crystal & symmetry & case & theory & volume per atom [Å³/atom] & experimental value \\
\hline
NbScN2I2 & P-6m2, no. 187 & - & PBE+D3(BJ) & 19.4 & - \\
Ga5InAsSb5 & Cm, no. 8 & - & r2SCAN & 28.8 & - \\
Sc2O3 & R3m, no. 160 & under 4 GPa & PET-MAD-S 1.6 (machine-learned potential) & 12.0 & Sc2O3 (Ia-3) at ambient pressure: volume 11.92 Å³/atom (diffraction) \\
LiAsF6 & R-3, no. 148 & - & PET-MAD-S 1.6 (machine-learned potential) & 11.5 & - \\